Relaxed structures from a DFT study of interstitial P in PbZrO3 (Pbam)

They can include metastable forms and reference structures, such as a clean host or a free molecule. Learned potentials proposed many of the starting structures, and made any amorphous part.

A periodic cell (O96PPb32Zr32, charge +4, atomic moments summing to 0.8 μB), relaxed in r2SCAN:
161
Lattice="0 11.8259 -8.2202 0 -11.8259 -8.2202 -11.8314 0 -8.2202" pbc="T T T"
O -8.924 0.012 -22.506
O -10.534 -1.859 -20.563
O -10.2 4.069 -20.554
Pb -10.471 1.437 -20.295
O -6.011 -0.059 -18.719
O -9.056 0.131 -18.723
Zr -7.487 1.462 -18.56
Zr -10.314 -1.512 -18.486
Zr -10.427 4.442 -18.491
O -11.559 2.7 -18.397
O -5.657 2.713 -18.393
O -8.621 3.186 -18.409
O -6.052 -2.879 -18.269
O -11.714 -9.025 -18.207
O -9.001 -3.034 -18.244
Pb -10.258 -10.217 -16.438
Pb -7.613 -7.533 -16.441
O -10.241 -7.074 -16.441
O -7.614 -4.676 -16.441
Pb -10.003 -4.48 -16.44
Pb -7.156 -1.793 -16.439
O -4.65 -1.27 -16.441
O -10.662 -1.112 -16.44
Pb -5.144 1.09 -16.438
O -7.45 1.388 -16.44
O -1.717 1.354 -16.441
Pb -10.578 1.463 -16.44
P -2.906 2.37 -16.441
Pb -7.657 4.318 -16.44
O -10.081 4.621 -16.44
O -7.651 6.963 -16.441
Pb -10.112 7.444 -16.44
O -2.76 3.103 -15.084
O -8.794 -8.85 -14.828
O -11.712 -9.028 -14.674
O -9.032 8.724 -14.663
O -3.103 -3.09 -14.586
O -8.998 -3.031 -14.64
O -6.049 -2.881 -14.613
O -11.561 2.7 -14.485
O -5.656 2.712 -14.491
O -8.622 3.186 -14.472
Zr -4.494 -7.432 -14.369
Zr -7.313 -4.504 -14.352
Zr -10.314 -1.513 -14.394
Zr -4.332 -1.482 -14.365
Zr -10.428 4.442 -14.389
Zr -4.563 4.51 -14.42
Zr -7.36 7.387 -14.41
Zr -10.266 10.332 -14.391
Zr -10.355 -7.447 -14.332
Zr -7.488 1.463 -14.32
O -6.013 -0.059 -14.165
O -9.056 0.132 -14.156
O -3.105 0.182 -14.21
Zr -1.34 1.366 -14.195
O -8.904 -5.911 -14.117
O -5.856 -5.906 -14.147
O -0.094 -0.129 -14.089
O -6.041 5.81 -14.082
O -2.98 -5.923 -13.981
O -8.947 5.941 -14.005
O -3.016 5.9 -14.04
Pb -10.473 1.437 -12.586
Pb -4.608 1.489 -12.518
Pb -7.665 4.43 -12.489
O -7.383 -10.009 -12.358
Pb -1.776 -7.316 -12.427
Pb -4.172 -4.473 -12.389
Pb -7.057 -1.524 -12.353
O -4.195 3.967 -12.363
O -4.195 -7.858 -12.299
Pb -10.021 -4.471 -12.334
O -7.594 -4.08 -12.329
O -1.581 -4.135 -12.339
O -10.533 -1.86 -12.318
O -4.628 -1.813 -12.343
O -7.379 1.819 -12.302
O -1.585 1.882 -12.322
O -10.201 4.069 -12.327
Pb -10.02 7.355 -12.325
Pb -4.172 7.353 -12.269
O -7.593 7.746 -12.332
O -4.628 10.012 -12.318
Pb -7.058 10.302 -12.303
Pb -7.664 -7.398 -12.17
Pb -1.155 -1.557 -12.208
Pb -1.777 4.509 -12.234
Pb -4.608 -10.337 -12.142
O -8.945 -5.887 -10.657
O -0.059 -0.025 -10.703
O -2.979 5.901 -10.68
O -6.037 -6.013 -10.58
O -3.014 -5.927 -10.622
O -5.971 -0.069 -10.598
O -3.102 -11.646 -10.452
O -8.902 5.914 -10.545
O -5.853 5.922 -10.517
O -8.921 0.01 -10.379
O -2.96 -0.015 -10.389
O -0.078 5.823 -10.422
O -0.054 -5.981 -10.301
Zr -7.361 -4.439 -10.251
Zr -1.455 -4.447 -10.313
Zr -10.266 -1.494 -10.27
Zr -4.394 -1.466 -10.28
Zr -7.409 1.413 -10.296
Zr -1.555 1.451 -10.251
Zr -10.355 4.378 -10.329
Zr -4.494 4.394 -10.292
Zr -7.313 7.322 -10.308
Zr -1.426 7.36 -10.262
Zr -4.333 10.344 -10.295
Zr -4.563 -7.316 -10.241
O -0.206 -2.806 -10.082
O -3.107 8.733 -10.076
O -9.036 -3.105 -10
O -3.108 -3.075 -10.027
O -6.057 -2.899 -10.045
O -5.813 2.862 -9.962
O -2.756 3.112 -10.009
O -0.118 8.894 -9.926
O -8.794 2.975 -9.834
O -2.761 -8.724 -9.578
O -4.518 -7.047 -8.221
Pb -0.977 -7.015 -8.221
O -1.725 -4.723 -8.221
Pb -4.165 -4.324 -8.219
Pb -1.264 -1.561 -8.219
Pb -7.121 -1.496 -8.219
O -10.622 -1.169 -8.221
O -4.726 -1.171 -8.221
O -7.11 1.073 -8.221
O -1.155 1.166 -8.221
Pb -4.719 1.501 -8.221
Pb -1.777 4.409 -8.22
O -4.162 4.789 -8.221
O -1.823 7.019 -8.22
Pb -4.204 7.425 -8.219
Pb -1.128 10.172 -8.219
O -5.812 2.86 -6.476
O -0.115 8.892 -6.517
O -3.105 -3.072 -6.416
O -6.052 -2.903 -6.399
O -0.203 -2.809 -6.358
O -2.757 3.111 -6.432
Zr -4.394 -1.466 -6.16
Zr -1.555 1.451 -6.19
Zr -1.426 7.36 -6.178
O -0.056 -5.983 -6.14
Zr -1.455 -4.447 -6.127
O -2.96 -0.015 -6.052
Zr -7.409 1.413 -6.145
O -0.079 5.822 -6.018
O -5.974 -0.071 -5.844
O -0.059 -0.026 -5.738
Pb -1.154 -1.558 -4.231
O -1.581 -4.136 -4.101
O -1.585 1.883 -4.12
O -0.09 -0.126 -2.356
Zr -1.339 1.367 -2.246

A periodic cell (O48PPb16Zr16, charge -3), relaxed in r2SCAN with forces of up to 0.30 eV/Å left:
81
Lattice="-5.9157 0 8.2202 5.9157 0 8.2202 0 11.8259 0" pbc="T T T"
P 0.002 0.002 0.006
O 0.206 2.836 1.734
O -0.197 8.988 1.732
Zr 1.458 4.515 2.081
O 0 5.911 2.087
Zr -1.447 7.315 2.08
O 0.001 0.003 2.816
O -1.239 1.879 4.101
O 1.417 4.2 4.101
Pb -1.734 4.25 4.052
O -1.423 7.626 4.101
Pb 1.74 7.582 4.052
O 1.244 9.956 4.102
Pb 1.214 1.471 4.211
Pb -1.206 10.365 4.219
O 0.005 0.005 5.857
O -2.93 5.914 5.912
O 2.945 5.912 5.892
O -2.984 0.026 6.017
O 3.209 3.156 6.042
O -3.205 8.671 6.047
O 2.996 11.803 6.019
Zr 1.45 4.456 6.138
Zr -1.439 7.377 6.141
Zr -1.514 1.496 6.155
O -2.725 3.141 6.172
O 2.738 8.692 6.165
Zr 1.525 10.335 6.154
Zr 4.507 1.398 6.278
O 0.004 5.916 6.328
Zr -4.497 10.433 6.281
O 0.235 2.79 6.399
O -0.231 9.047 6.394
O -1.317 1.249 8.227
Pb 1.3 1.512 8.223
Pb -4.224 1.905 8.222
O 3.788 1.891 8.227
Pb 4.209 4.17 8.224
O -4.069 4.643 8.227
O 1.83 4.571 8.223
O 4.077 7.186 8.225
O -1.822 7.259 8.225
Pb -4.2 7.661 8.223
O -3.78 9.941 8.23
Pb 4.23 9.925 8.221
Pb -1.288 10.315 8.229
O 1.324 10.584 8.225
Pb -1.687 4.618 8.262
Pb 1.693 7.208 8.305
O -0.216 9.032 10.046
O 0.229 2.788 10.051
O 0.001 5.912 10.101
Zr 4.508 1.398 10.174
Zr -4.503 10.434 10.178
Zr -1.518 1.488 10.304
O -2.727 3.137 10.261
Zr 1.451 4.441 10.316
Zr -1.447 7.383 10.319
O 2.733 8.694 10.257
Zr 1.525 10.343 10.303
O -2.991 0.025 10.434
O 3.212 3.167 10.41
O -3.198 8.672 10.415
O 2.991 11.811 10.436
O -2.921 5.9 10.528
O 2.916 5.94 10.508
O 0.002 -0.001 10.594
Pb 1.21 1.47 12.249
O -1.243 1.869 12.35
O 1.423 4.215 12.349
O -1.401 7.621 12.349
O 1.253 9.957 12.35
Pb -1.201 10.355 12.254
Pb -1.732 4.26 12.42
Pb 1.744 7.569 12.42
O 0.006 0.002 13.638
Zr 1.464 4.52 14.377
O 0.006 5.917 14.367
Zr -1.459 7.31 14.376
O 0.206 2.84 14.709
O -0.199 8.994 14.711

A periodic cell (O96PPb32Zr32, charge -3), relaxed in r2SCAN with forces of up to 0.10 eV/Å left:
161
Lattice="0 11.8259 -8.2202 0 -11.8259 -8.2202 -11.8314 0 -8.2202" pbc="T T T"
O -8.871 0.006 -22.411
O -10.546 -1.836 -20.558
O -10.308 4.146 -20.575
Pb -10.657 1.498 -20.466
O -5.915 0 -19.265
O -11.828 -0.011 -18.882
O -8.837 -0.023 -18.615
O -8.599 3.178 -18.592
Zr -10.394 -7.38 -18.51
Zr -10.315 -1.476 -18.518
Zr -10.399 4.452 -18.505
O -11.829 5.914 -18.541
O -9.134 -3.156 -18.413
Zr -4.5 -1.399 -18.402
Zr -7.329 1.399 -18.401
O -11.59 2.765 -18.317
O -11.628 -9.013 -18.226
O -6.15 -2.822 -18.218
O -5.68 2.823 -18.216
Pb -10.629 -10.274 -16.442
Pb -7.664 -7.469 -16.441
O -10.026 -7.036 -16.447
O -7.736 -4.744 -16.444
Pb -10.152 -4.517 -16.402
Pb -4.187 -4.178 -16.442
Pb -7.621 -1.895 -16.442
O -3.829 -1.897 -16.445
O -10.635 -1.165 -16.445
P -5.915 0 -16.444
O -1.193 1.165 -16.445
Pb -10.486 1.532 -16.441
O -8 1.897 -16.444
Pb -4.208 1.894 -16.441
Pb -7.642 4.179 -16.438
O -10.037 4.521 -16.443
O -7.69 7.196 -16.444
Pb -10.037 7.449 -16.425
O -11.638 -9.004 -14.677
O -8.705 -8.739 -14.65
O -6.149 -2.822 -14.674
O -5.678 2.822 -14.672
O -0.229 -2.773 -14.577
O -11.594 2.769 -14.576
O -9.077 8.75 -14.601
O -9.13 -3.151 -14.485
Zr -4.499 -1.398 -14.486
Zr -7.33 1.398 -14.486
O -2.695 3.156 -14.484
Zr -7.462 -10.353 -14.374
Zr -10.396 -7.385 -14.373
Zr -4.485 -7.35 -14.39
O -11.83 -5.913 -14.404
Zr -7.362 -4.501 -14.354
Zr -10.319 -1.47 -14.362
Zr -1.51 1.471 -14.363
Zr -10.399 4.451 -14.378
Zr -4.465 4.502 -14.355
Zr -7.343 7.35 -14.389
Zr -10.307 10.374 -14.403
O -5.876 -5.872 -14.285
O -3.229 -3.177 -14.297
O -8.834 -0.027 -14.28
O -2.998 0.031 -14.28
O -8.597 3.18 -14.299
O -5.955 5.87 -14.285
O -2.905 -5.961 -14.093
O -8.905 -5.9 -14.089
O -2.929 5.907 -14.082
O -8.927 5.965 -14.096
O -0.001 0.013 -14.009
O -5.915 0 -13.623
Pb -4.153 -4.278 -12.46
Pb -7.674 4.278 -12.46
Pb -4.724 -10.37 -12.426
Pb -1.166 -1.506 -12.399
Pb -10.663 1.507 -12.401
Pb -7.104 10.371 -12.425
O -7.218 -9.95 -12.347
O -4.303 -7.696 -12.344
Pb -1.808 -7.416 -12.309
Pb -10.017 -4.404 -12.336
O -7.532 -4.134 -12.323
O -1.524 -4.139 -12.313
O -4.61 -1.873 -12.32
O -10.546 -1.839 -12.327
O -1.285 1.839 -12.328
O -7.22 1.874 -12.32
O -10.303 4.137 -12.314
O -4.298 4.133 -12.322
Pb -1.812 4.401 -12.34
Pb -10.02 7.418 -12.305
O -7.526 7.695 -12.345
O -4.609 9.95 -12.347
Pb -7.669 -7.54 -12.19
Pb -7.103 -1.454 -12.239
Pb -4.726 1.454 -12.24
Pb -4.162 7.538 -12.19
O -8.919 -5.872 -10.584
O -2.934 -5.916 -10.601
O -5.914 0.001 -10.587
O -8.894 5.914 -10.603
O -2.909 5.871 -10.582
O -8.872 0.005 -10.474
O -2.956 -0.007 -10.475
O -5.958 -5.959 -10.385
O -5.87 5.96 -10.386
O -3.232 8.646 -10.371
Zr -4.464 -7.323 -10.307
O 0 -5.915 -10.296
Zr -7.344 -4.476 -10.271
Zr -1.434 -4.446 -10.29
Zr -10.305 -1.454 -10.26
Zr -4.368 -1.471 -10.29
Zr -7.462 1.471 -10.29
Zr -1.524 1.453 -10.26
Zr -4.486 4.475 -10.271
Zr -7.367 7.323 -10.306
Zr -1.429 7.373 -10.286
O -2.696 -8.671 -10.19
O -9.089 -3.089 -10.077
O -2.742 3.087 -10.076
O -0.242 9.064 -10.095
O -3.132 -3.09 -10.025
O -6.107 -2.829 -10.038
O -0.204 -2.812 -10.006
O -5.724 2.83 -10.037
O -8.699 3.088 -10.023
Pb -1.677 -7.312 -8.199
O -4.092 -7.081 -8.224
O -1.803 -4.792 -8.227
Pb -4.165 -4.358 -8.222
Pb -7.088 -1.576 -8.219
Pb -1.199 -1.552 -8.219
O -10.555 -1.165 -8.223
O -4.704 -1.193 -8.224
O -7.124 1.195 -8.223
O -1.274 1.167 -8.224
Pb -4.74 1.575 -8.22
Pb -1.791 4.376 -8.211
O -4.138 4.63 -8.224
O -1.792 7.304 -8.224
Pb -1.342 10.293 -8.22
O -0.186 -2.826 -6.459
O -3.118 -3.081 -6.435
O -6.1 -2.832 -6.414
O -5.725 2.829 -6.412
O -2.748 3.08 -6.379
Zr -1.434 -4.443 -6.153
Zr -4.366 -1.473 -6.154
Zr -1.522 1.452 -6.183
Zr -1.43 7.376 -6.158
O 0 5.912 -6.131
O -2.961 -0.002 -5.972
O -5.915 -0.001 -5.864
O 0 -0.015 -5.791
O -1.518 -4.142 -4.134
O -1.282 1.836 -4.118
Pb -1.172 -1.5 -4.023
O -0.001 0.011 -2.44
O -2.992 0.023 -2.173
Zr -1.514 1.475 -2.079

A periodic cell (O48PPb16Zr16, charge -1), relaxed in r2SCAN with forces of up to 0.25 eV/Å left:
81
Lattice="-5.9157 0 8.2202 5.9157 0 8.2202 0 11.8259 0" pbc="T T T"
O 0.203 2.749 1.786
O -0.113 8.899 1.816
Zr -1.452 7.384 2.06
O -0.217 5.772 2.32
O -0.046 11.76 2.324
Pb 1.255 1.665 3.848
Pb 1.741 7.377 3.939
O 1.194 4.152 4.035
Pb -1.134 10.432 4.046
O -1.142 1.806 4.119
Pb -1.293 4.446 4.091
O -1.699 7.716 4.098
O 1.354 9.977 4.083
O -0.071 11.693 5.819
O 2.92 0.054 5.889
O -2.897 3.043 5.926
O -3.184 6.037 5.944
O 2.702 6.134 5.857
O -2.975 0.073 6.049
O -0.202 5.763 6.009
Zr 4.331 1.502 6.125
O 3.138 3.165 6.089
Zr 1.557 4.465 6.089
Zr -1.426 7.436 6.134
Zr -4.334 10.385 6.124
Zr 1.564 10.391 6.119
Zr -1.397 1.433 6.204
O -3.042 8.818 6.298
O -0.016 8.867 6.363
O 0.173 2.854 6.48
O 2.931 8.89 6.556
P -2.898 3.035 7.691
O -0.88 0.847 8.229
Pb -4.876 1.319 8.193
O 4.357 1.333 8.199
Pb 1.326 1.611 8.22
Pb 4.468 4.553 8.186
O 1.708 4.676 8.203
Pb -0.926 4.778 8.236
O -5.032 5.083 8.221
O 4.184 6.978 8.208
O -1.704 7.211 8.202
Pb 1.769 7.524 8.177
Pb -4.169 7.602 8.19
Pb 4.723 10.187 8.169
Pb -1.128 10.313 8.183
O -4.61 10.378 8.194
O 1.258 10.669 8.203
O 0.13 2.9 9.898
O 2.878 8.84 9.923
Zr -4.423 4.466 10.106
O -3.08 8.789 10.111
O -0.093 8.969 10.065
Zr -1.466 1.506 10.165
O -2.857 3.062 10.241
O -2.956 0.054 10.319
Zr 4.342 1.491 10.277
O 3.096 3.11 10.344
Zr 1.561 4.471 10.318
Zr -1.413 7.452 10.273
Zr -4.34 10.383 10.26
Zr 1.558 10.406 10.271
O -3.114 6.01 10.427
O 2.968 0.019 10.528
O -0.102 5.879 10.482
O 2.804 6.05 10.611
O -0.019 11.786 10.644
Pb -1.343 4.414 12.23
O -1.213 1.819 12.261
O 1.117 4.136 12.34
O -1.734 7.716 12.311
O 1.341 9.99 12.32
Pb -1.127 10.479 12.284
Pb 1.773 7.403 12.378
Pb 1.212 1.639 12.486
O -0.33 5.715 14.135
O -0.071 11.755 14.101
Zr -1.483 7.399 14.328
Zr 1.387 4.523 14.463
O 0.175 2.739 14.59
O -0.095 8.867 14.6

A periodic cell (O48PPb16Zr16, charge -1), relaxed in r2SCAN with forces of up to 0.17 eV/Å left:
81
Lattice="-5.9157 0 8.2202 5.9157 0 8.2202 0 11.8259 0" pbc="T T T"
O 0.19 2.723 1.787
O -0.014 8.789 1.793
Zr 1.411 4.52 1.984
Zr -1.465 7.394 2.101
O -0.41 5.614 2.224
O -0.128 11.683 2.186
Pb 1.272 1.641 4.008
O -1.21 1.799 4.135
O 1.092 4.125 4.075
O -1.689 7.671 4.1
O 1.347 10 4.09
Pb -1.343 4.366 4.17
Pb 1.798 7.434 4.217
Pb -1.116 10.437 4.267
O 0.112 0.039 5.747
O 2.979 5.877 5.748
O 0.068 6.003 5.927
O 3.099 11.704 5.894
O 2.952 2.919 5.986
O -2.979 5.901 5.998
O -2.813 11.738 6.047
Zr 4.372 1.471 6.148
Zr 1.581 4.457 6.106
Zr -1.445 1.484 6.244
O -2.934 2.931 6.223
Zr -1.396 7.433 6.153
Zr -4.316 10.361 6.173
Zr 1.584 10.379 6.172
Zr -4.399 4.464 6.309
O -3.143 8.682 6.258
O 2.765 8.677 6.311
O -0.199 9.081 6.256
O 0.07 2.939 6.497
Pb -0.94 4.783 8.138
O -0.891 0.839 8.169
Pb -4.839 1.349 8.246
O 4.362 1.314 8.211
Pb 1.335 1.585 8.175
O 1.695 4.617 8.203
O -4.993 5.055 8.196
O 4.224 6.991 8.203
O -1.662 7.227 8.215
O -4.58 10.364 8.22
O 1.287 10.6 8.205
Pb 4.518 4.528 8.346
Pb -4.153 7.577 8.312
Pb -1.128 10.306 8.329
Pb 1.756 7.467 8.385
Pb 4.777 10.248 8.368
P -2.847 3.038 8.84
O 3.007 8.921 9.871
O 0.254 2.757 9.969
O 0.099 8.733 10.043
O -2.946 8.879 10.099
Zr -1.374 1.393 10.244
Zr 4.349 1.471 10.296
O 3.224 3.221 10.324
Zr 1.563 4.43 10.323
Zr -1.42 7.409 10.307
Zr -4.317 10.38 10.314
Zr 1.571 10.37 10.322
O -3.031 0.121 10.367
O -0.244 5.667 10.378
O -3.214 6.078 10.434
O 2.825 0.13 10.48
O 2.653 6.172 10.453
O -0.148 11.554 10.511
O -2.835 3.085 10.583
O -1.1 1.719 12.297
O -1.643 7.682 12.319
O 1.396 9.969 12.333
O 1.267 4.136 12.373
Pb -1.251 4.455 12.378
Pb 1.726 7.382 12.538
Pb -1.147 10.38 12.488
Pb 1.29 1.651 12.582
O -0.047 5.883 14.04
O 0.049 11.787 14.104
Zr -1.418 7.372 14.393
O -0.16 8.96 14.539
O 0.132 2.82 14.61

A periodic cell (O48PPb16Zr16, charge -1), relaxed in r2SCAN with forces of up to 0.14 eV/Å left:
81
Lattice="-5.9157 0 8.2202 5.9157 0 8.2202 0 11.8259 0" pbc="T T T"
O 0.184 2.844 1.742
O -0.5 9.398 1.854
Zr -1.451 7.477 2.048
P 0.997 6.838 2.108
O -0.227 5.587 2.219
O 0.119 0.119 2.427
Pb -1.224 10.394 3.954
Pb 1.199 1.39 4.124
O -1.291 1.834 4.094
O 1.778 4.115 4.083
Pb -1.733 4.503 4.07
O -1.408 7.762 4.089
O 1.312 10.001 4.103
Pb 1.581 7.516 4.615
O -2.934 5.947 5.757
O 0.004 11.818 5.796
O -3.066 0.145 5.945
O 0.031 5.881 5.924
O 3.035 5.871 5.921
O 2.887 0.089 6.007
Zr -1.522 1.473 6.143
Zr 4.383 1.466 6.148
Zr 1.475 4.415 6.145
Zr -1.431 7.399 6.127
Zr -4.338 10.362 6.123
Zr 1.536 10.386 6.173
O -2.77 3.078 6.34
O -2.863 8.979 6.286
O 0.232 2.8 6.381
O 3.165 3.09 6.415
O -0.02 8.902 6.517
O 2.978 8.913 6.459
Pb -4.252 7.295 7.77
Pb 4.668 10.385 8.088
O -1.151 1.1 8.194
O 4.712 1.149 8.2
Pb -4.639 1.52 8.247
Pb 1.198 1.536 8.196
Pb 4.225 4.449 8.209
O -4.111 4.739 8.176
O 1.775 4.79 8.206
O -1.686 7.06 8.18
O 4.186 7.073 8.245
Pb -1.243 10.2 8.199
O -4.693 10.661 8.187
O 1.216 10.723 8.227
Pb -1.639 4.399 8.312
Pb 1.671 7.385 8.288
O -2.921 2.813 9.824
O 0.065 2.947 9.968
O -3.167 8.667 10.037
O 3.13 3.104 10.055
O 2.668 8.663 10.124
O -0.242 9.031 10.069
Zr -4.416 10.293 10.235
Zr -1.531 1.399 10.262
Zr 4.438 1.515 10.259
Zr -4.305 4.336 10.254
Zr 1.448 4.435 10.259
O 0.287 6.167 10.337
Zr -1.516 7.317 10.252
Zr 1.542 10.409 10.255
O -2.33 5.375 10.411
O -2.884 11.684 10.412
O 3.065 11.762 10.413
O 0.055 0.035 10.642
O 3 5.929 10.681
Pb 1.632 7.337 12.095
Pb -1.148 10.276 12.22
O -1.381 1.856 12.293
O 1.557 4.129 12.299
O -1.55 7.596 12.315
O 1.316 10.018 12.297
Pb 1.186 1.452 12.444
Pb -1.639 4.437 12.466
O -0.04 11.8 13.973
Zr 1.496 4.402 14.36
O 0.029 5.902 14.361
Zr -1.416 7.403 14.386
O 0.218 2.789 14.538
O -0.048 8.934 14.596

A periodic cell (O48PPb16Zr16, charge +1), relaxed in r2SCAN with forces of up to 0.16 eV/Å left:
81
Lattice="-5.9157 0 8.2202 5.9157 0 8.2202 0 11.8259 0" pbc="T T T"
O -0.182 3.185 1.786
O -0.175 9.031 1.896
P -1.267 4.417 2.03
O -0.256 5.732 2.135
O 0.193 0.184 2.352
Pb 1.22 1.404 4.136
O -1.241 1.822 4.144
O 1.182 4.128 4.096
O -1.653 7.781 4.126
O 1.361 10.036 4.126
Pb 1.778 7.4 4.23
Pb -1.155 10.262 4.214
Pb -1.426 4.274 4.686
O 0.16 0.122 5.848
O 2.928 5.928 5.805
O -3.03 5.971 5.861
O 3.151 11.644 5.995
Zr 4.385 1.438 6.141
Zr 1.502 4.424 6.111
O 0.071 6.027 6.126
O -2.773 11.645 6.054
Zr -1.506 1.4 6.229
Zr -1.425 7.402 6.192
Zr -4.366 10.341 6.174
Zr 1.559 10.366 6.2
O -2.996 2.861 6.324
O 2.925 2.88 6.288
Zr -4.388 4.407 6.262
O 2.709 8.66 6.347
O -0.253 9.096 6.32
O -3.17 8.709 6.439
O 0.005 2.989 6.606
Pb 4.33 4.545 7.617
Pb -4.768 1.394 8.051
O 1.699 4.753 8.217
O -1.725 7.141 8.243
O 4.182 7.103 8.197
Pb 1.73 7.364 8.214
Pb -1.258 10.287 8.246
Pb 4.67 10.333 8.244
O -4.708 10.65 8.244
O 1.198 10.613 8.227
O -1.27 1.085 8.254
O 4.666 1.139 8.251
Pb 1.245 1.548 8.325
O -4.337 4.776 8.262
Pb -4.129 7.428 8.269
Pb -1.205 4.351 8.36
O 0.004 3.042 9.893
O 2.83 8.814 9.926
O -3.092 8.772 10.015
O 2.719 2.592 10.157
O -2.862 2.988 10.151
O -0.186 9.033 10.16
Zr 4.351 1.333 10.326
Zr -1.493 1.415 10.306
Zr -4.226 4.423 10.298
Zr 1.7 4.407 10.265
Zr -1.416 7.39 10.28
Zr 4.375 7.526 10.284
Zr -4.348 10.357 10.299
Zr 1.53 10.353 10.289
O -0.096 5.808 10.401
O 0.234 0.207 10.504
O 3.173 11.578 10.485
O -2.8 11.711 10.509
O -3.06 6.01 10.597
O 2.743 6.164 10.626
Pb -1.089 4.427 12.237
Pb 1.292 1.475 12.348
O -1.161 1.815 12.338
O 1.302 4.113 12.323
O -1.689 7.802 12.325
O 1.324 10.11 12.35
Pb -1.193 10.225 12.333
Pb 1.726 7.287 12.457
O 0.012 5.958 14.132
O 0.229 0.204 14.255
Zr -1.423 7.425 14.376
O -0.249 9.094 14.526
O 0.023 2.958 14.68

A periodic cell (O96PPb32Zr32, charge +3), relaxed in r2SCAN:
161
Lattice="0 11.8259 -8.2202 0 -11.8259 -8.2202 -11.8314 0 -8.2202" pbc="T T T"
O -8.894 -0.003 -22.439
Pb -10.61 1.479 -20.672
O -10.262 4.081 -20.553
O -10.486 -1.851 -20.545
O -5.956 -0.054 -18.866
O -8.924 0.022 -18.603
Zr -10.427 -7.397 -18.499
Zr -7.405 -4.41 -18.474
Zr -10.29 -1.49 -18.5
Zr -7.451 1.422 -18.486
Zr -10.306 4.305 -18.457
O -9.044 -3.075 -18.265
O -11.524 2.662 -18.28
O -6.103 -2.868 -18.218
O -5.724 2.757 -18.244
O -8.661 3.105 -18.248
Pb -10.562 -10.34 -16.487
Pb -7.145 -1.517 -16.451
Pb -7.653 -7.42 -16.423
O -10.024 -7.079 -16.448
O -7.745 -4.809 -16.425
Pb -10.172 -4.455 -16.429
O -10.684 -1.156 -16.433
O -4.742 -1.177 -16.437
O -7.098 1.097 -16.427
O -1.168 1.058 -16.447
Pb -10.597 1.502 -16.372
Pb -4.711 1.543 -16.409
Pb -7.624 4.391 -16.359
O -10.104 4.728 -16.435
O -7.708 6.996 -16.425
Pb -10.071 7.41 -16.435
O -10.677 10.671 -16.43
O -11.476 -9.206 -14.657
O -5.794 2.845 -14.662
O -8.665 -8.725 -14.594
O -9.168 -3.199 -14.565
O -6.136 -2.843 -14.644
O -0.21 -2.821 -14.562
O -11.73 2.859 -14.64
O -8.738 3.034 -14.629
O -2.851 2.951 -14.589
O -9.077 8.694 -14.646
O -3.226 -3.19 -14.536
Zr -7.454 -10.375 -14.372
Zr -10.35 -7.407 -14.417
Zr -4.544 -7.402 -14.367
O -11.577 -5.642 -14.41
Zr -7.363 -4.455 -14.388
Zr -10.289 -1.467 -14.383
Zr -4.427 -1.489 -14.381
Zr -1.529 1.332 -14.417
Zr -7.448 1.452 -14.363
Zr -10.387 4.418 -14.358
Zr -7.347 7.359 -14.378
Zr -10.277 10.331 -14.381
O -2.892 -0.14 -14.254
Zr -4.507 4.409 -14.311
O -2.899 -6.039 -14.158
O -5.912 -5.891 -14.238
O -8.831 -0.065 -14.227
O -5.851 5.966 -14.242
O -2.899 5.841 -14.094
O -8.823 -6 -13.999
O -0.032 -0.094 -13.991
O -11.791 0.018 -13.973
O -5.89 -0.007 -13.989
O -8.872 5.877 -14.022
Pb -1.327 4.28 -13.295
Pb -10.068 -4.416 -12.47
Pb -4.148 7.433 -12.54
Pb -1.149 -1.537 -12.37
O -1.294 1.843 -12.364
Pb -7.103 10.33 -12.361
Pb -4.769 -10.312 -12.316
O -7.262 -10.01 -12.314
O -4.33 -7.717 -12.299
Pb -7.689 -7.374 -12.339
Pb -4.143 -4.338 -12.279
O -1.681 -4.182 -12.316
O -7.592 -4.111 -12.328
O -10.479 -1.864 -12.328
O -4.605 -1.894 -12.32
Pb -7.108 -1.459 -12.318
Pb -10.672 1.464 -12.27
Pb -4.746 1.479 -12.286
O -7.226 1.82 -12.314
O -10.232 4.058 -12.321
O -4.452 4.091 -12.265
Pb -7.735 4.422 -12.264
Pb -10.035 7.367 -12.338
O -7.563 7.737 -12.327
O -4.643 9.915 -12.325
Pb -1.868 -7.449 -12.204
P -1.859 4.688 -10.82
O -5.958 -0.066 -10.661
O -8.948 5.936 -10.673
O -9.04 -5.868 -10.602
O -0.084 -0.092 -10.644
O -2.973 -5.973 -10.493
O -2.95 5.785 -10.502
O -6.029 -5.975 -10.399
O -8.881 -0.005 -10.444
O -3.046 0.129 -10.421
O -6.071 5.83 -10.374
Zr -4.584 -7.383 -10.257
O -0.079 -5.99 -10.35
Zr -7.406 -4.446 -10.28
Zr -1.431 -4.44 -10.26
Zr -10.288 -1.484 -10.286
Zr -4.382 -1.45 -10.272
Zr -7.455 1.434 -10.264
Zr -1.411 1.385 -10.317
Zr -4.431 10.354 -10.278
Zr -4.715 4.43 -10.23
O -0.552 5.393 -10.245
Zr -1.515 7.584 -10.22
O -2.781 -8.762 -10.085
O -3.17 -3.111 -10.102
O -8.63 3.122 -10.073
O -3.157 8.7 -10.061
O -6.091 -2.877 -10.012
O -0.164 -2.868 -10.04
O -5.636 2.676 -10.038
O -11.645 2.779 -10.036
O -2.417 3.432 -10.05
O -0.1 8.916 -10.01
O -9.006 -3.04 -9.938
Pb -1.83 -7.372 -8.432
Pb -7.148 -1.582 -8.259
Pb -1.219 -1.51 -8.261
O -4.193 -7.113 -8.205
O -1.798 -4.694 -8.204
Pb -4.209 -4.44 -8.243
O -4.709 -1.165 -8.211
O -7.086 1.136 -8.208
O -1.203 1.115 -8.226
O -4.263 4.664 -8.212
O -1.781 7.116 -8.201
Pb -1.198 10.337 -8.161
Pb -4.699 1.47 -8.125
Pb -4.223 7.382 -8.08
Pb -1.627 4.5 -7.666
O -6.135 -2.826 -6.404
O -3.242 -3.204 -6.26
O -0.296 -2.705 -6.347
O -5.749 2.781 -6.338
O -2.865 2.976 -6.298
Zr -1.396 -4.404 -6.175
Zr -4.409 -1.476 -6.156
Zr -1.543 1.434 -6.153
O -0.017 5.886 -6.076
Zr -1.429 7.391 -6.135
O -2.888 -0.118 -5.981
O -5.897 -0.006 -5.784
Pb -1.17 -1.415 -4.201
O -1.588 -4.251 -4.071
O -1.323 1.794 -4.097
O -0.016 -0.051 -2.437
O -2.987 -0.032 -2.215
Zr -1.549 1.408 -2.06
